Calculations on CoNdSi2 (Cmcm) with r²SCAN yield a volume of 17.1 Å³ per atom.
Calculations on BiZr5 (Cmmm) with r²SCAN yield a largest atomic moment of 0.14 μB, a magnetisation of 0.03 T, a size of the spin polarisation at Fermi level of 7 % and a lead of parallel spins over the best other order of 4 meV per magnetic atom.
With r²SCAN, we obtain for Zr3N (R-3c) a net magnetic moment of 0.00 μB per atom.
Calculations on CuTaTi (P4/nmm) with r²SCAN yield a formation energy of -0.06 eV per atom.
With r²SCAN, we obtain for TbInGe2O7 (C2/c) a mean surface energy of the equilibrium shape of 1.09 J/m², a share of the equilibrium shape on its main form of face of 34 %, a flatness of the equilibrium shape of 1.25, an elongation of the equilibrium shape of 1.006, a sphericity of the equilibrium shape of 0.91 and a formation energy of a 5 nm particle of -2.204 eV per atom.
Calculations on ScYSb (P4/nmm) with r²SCAN (remark: the magnetic order is undecided) yield a net magnetic moment of 0.12 μB per atom.
When GaSb (F-43m) is measured, the bulk modulus is 56.43 GPa. With LDA, we obtain for GaSb a bulk modulus of 56 GPa.
With r²SCAN, we obtain for a neutral N vacancy in Zr4C3N (R-3m) (N-rich) a formation energy of 3.31 eV.
Calculations on interstitial Mg in Hf3ZnN (Cmcm) with r²SCAN (remark: with one Zn atom pushed out of its site) yield a voltage for one added Mg atom of -2.09 V and a volume that one added Mg atom takes up of 24.4 Å³.
With r²SCAN+U, we obtain for LiGe2VO6 (P21/c) a density of 4.49 g/cm³ and an energy above competing phases of -8 meV/atom.
With r²SCAN, we obtain for Al2ZnSc (P4/mmm) a bulk modulus of 91 GPa.
With r²SCAN, we obtain for a neutral Ag vacancy in RhAgS2 (R3m) a change of the net moment by a vacancy of 0.00 μB.
Calculations on the (11-1) SnTe5 surface (P2/m) with r²SCAN+rVV10 yield a work function of 4.89 eV.
In experiments on Ni2K3O4 (Cmcm), the volume is 16.02 Å³/atom (diffraction). Calculations on Ni2K3O4 (Cmcm) with r²SCAN+U+rVV10 yield a volume of 15.6 Å³ per atom.
Calculations on the (102) BeZn3S4 surface (I-42m) with r²SCAN yield an adsorption energy of whole H2 in r2SCAN of -0.07 eV.
With r²SCAN, we obtain for CaTi3O7 (Pnma) a shear modulus of 40 GPa and a Young's modulus of 94 GPa.
Experiment gives Sn3Y5 (P63/mcm) a volume of 28.03 Å³/atom (diffraction). With r²SCAN+rVV10, we obtain for Sn3Y5 (P6_3/mcm) a volume of 28.3 Å³ per atom.
With G0W0@r²SCAN (with r²SCAN's spin-orbit coupling added), we obtain for InAg2BS4 (I-4) a calculated least direct gap by G0W0 with spin-orbit coupling of 2.42 eV and a calculated excess of the least direct gap over the band gap by G0W0 with spin-orbit coupling of 0.23 eV.
Calculations on Ta2ZrC2 (Immm) with r²SCAN yield a shear modulus of 143 GPa and a Young's modulus of 352 GPa.
With r²SCAN, we obtain for CeNiPb (Pnma) a spin polarisation of the current, negative for the minority spin of 0.00 %, a lowest plasma frequency of any direction of 1.44 eV, a highest plasma frequency of any direction of 2.23 eV, a resistivity times mean free path of 29.2 10⁻¹⁶ Ω m², a resistivity times mean free path, along the best axis of 19.3 10⁻¹⁶ Ω m² and a resistivity times mean free path, along the worst axis of 51.4 10⁻¹⁶ Ω m².
With r²SCAN, we obtain for Sr24AlIr7O48 (P1) a volume of 14.1 Å³ per atom.
Calculations on the (110) CuRbTe2 surface (P2_1/c) with r²SCAN+rVV10 yield a surface energy of 0.26 J/m².
Calculations on ordered Hf1.5Ti0.5N (C2/m) with r²SCAN yield a formation energy of -1.34 eV per atom.
Calculations on the (001) Ba2HoB2O6Cl surface (P2_1/m) with band alignment in G0W0 (on r²SCAN's bands) (remark: 4f levels left out) yield an ionisation energy by G0W0 of 6.29 eV, an electron affinity by G0W0 of -0.55 eV, a barrier for holes from CdTe by G0W0 at the most stable face of 0.00 eV, a limiting barrier from CdTe by G0W0 of 0.00 eV and a barrier for electrons from CdTe by G0W0 at the most stable face of 5.04 eV.